Computed values

With DFT (PBE), we obtain for YInAlN3 (P3m1) a lattice constant a of 3.264 Å, a lattice constant c of 7.866 Å, a density of 6.242 g/cm³ and a mean distance to the nearest neighbour of 2.256 Å. With PBE0@PBE, we obtain for Hg₃Bi₂S₂Cl₈ (C2/m) ((001) biaxial strain, ε = -1%) a computed band gap of 4.8 eV. Experiment gives unstrained Hg3Bi2S2Cl8 (C2/m) a band gap of 3.26 eV (optical measurement).